[B3PW91] Cu2CsP (I4_1/amd): calculated VBM–CBM gap = 2.1 eV
[r²SCAN+rVV10] TiW2Se6 (P-6m2), on the lattice of W2TiS6: D(E) averaged from about 0.2 eV below to about 0.2 eV above EF = 0.141 states/eV per atom
[DFT (r2SCAN)] Mg2CdZn2S5 (I-4m2): calculated VBM–CBM gap = 2.8 eV
[DFT (r2SCAN)] MoHf4Si3 (I4/mcm), +1.6% biaxial strain in the (110) plane: volume = 18 A^3/atom
[DFT (PBEsol)] MoW3O12 (Pmmm): volume = 14 A^3/atom
[rigid-ion Morse (force field)] α-cristobalite SiO2 (P4_12_12) (remark: without LO-TO splitting): top zone-centre optical mode = 1087 cm⁻¹; vs measured: highest zone-centre phonon = 1196 cm⁻¹ (powder, infrared spectroscopy)
[LDA+U] HfMnCu2S4 (I-42m), +2% biaxial strain in the (010) plane: magnetic moment per atom = 0.0 μB/atom
[B3LYP] PbCsBr3 (P4/mbm), -3% uniaxial strain along [001]: calculated minimum direct band gap = 3.173 eV
[AM05] Hf3Sc2N4 (P-3m1): D(E) averaged from about 0.2 eV below to about 0.2 eV above EF = 0.313 states/eV per atom
[DFT (r2SCAN)] InGaPAs (Cm): a = 13.61 Å, cell length b = 4.089 Å, c lattice constant = 7.078 Å, crystal density = 4.976 g/cm³, avg. NN distance rNN = 2.444 Å, cell angle beta (conventional cell) = 100.0 °
[DFT (r2SCAN)] Pt7MnSi2 (I4/mmm), -1% uniaxial strain along [001]: magnetic moment per atom = 0.5 μB/atom
[r²SCAN+D3(BJ)] GeP (Cmc2_1), on the lattice of SiP: hole effective mass (harmonic mean over directions) = 0.630 mₑ